DFT results

Calculations on SnHgSeTe (space group Pm, no. 6) (+1.6% biaxial strain parallel to (100)) with rVV10 yield a longest distance from Te to its first shell of neighbours of 3.447 Å and a strain normal to the (100) plane of -1.496 %.

With r2SCAN, we obtain for KSnAs (space group P6_3mc, no. 186) a volume of 32 Å³/atom. When it is measured, the volume is 31.21 Å³/atom (diffraction).